Q: What does hybrid DFT (HSE06) give for orthorhombic CdK2Te2 (Ibam)?
A: The calculated E_gap is 2.74 eV.

Q: What does DD-RSH-CAM, as a correction to r2SCAN+rVV10 give for the (11-22) surface of BaZn(BO3)F (P-6) (remark: a learned potential puts a cut that couldn't be used 0.19 J/m² lower)?
A: The IP (DD-RSH-CAM) is 8.32 eV and the electron affinity (EA) from the DD-RSH-CAM hybrid functional is 0.54 eV.

Q: What does DFT (r2SCAN) give for CaLaAlO4 (I4mm)?
A: The shear modulus of elasticity is 90 GPa and the tensile modulus is 230 GPa.

Task: estimate the r2SCAN+U+rVV10 (on a learned potential's structures, which DFT didn't relax again where its forces were small, with any size correction from that potential's own relaxations) result for wolframite-type MoO4Zn (ion: O, by: vacancy, directions: 1).
Answer: V_O hopping barrier E_mig for the easiest percolating pathway 0.67 eV

Q: What does r2SCAN+rVV10 give for monoclinic Sc2Si4Ti3 (P2_1/c)?
A: The shear modulus of elasticity is 92 GPa and the tensile modulus is 225 GPa.

Task: estimate the DFT (r2SCAN) result for Ca6MnN5 (P63/mcm).
Answer: compression modulus 84 GPa

When Cu4Nb5Si4 (I4/m) is measured, the volume is 14.38 Å³/atom (diffraction).
Q: What does DFT (r2SCAN) give for tetragonal Cu4Nb5Si4 (I4/m)?
A: The average volume per atom is 14.3 Å^3/atom.

Q: What does DFT (r2SCAN) give for hexagonal CaNi2Si (P6_3/mmc)?
A: The magnetic moment per atom is 0.00 μB per atom.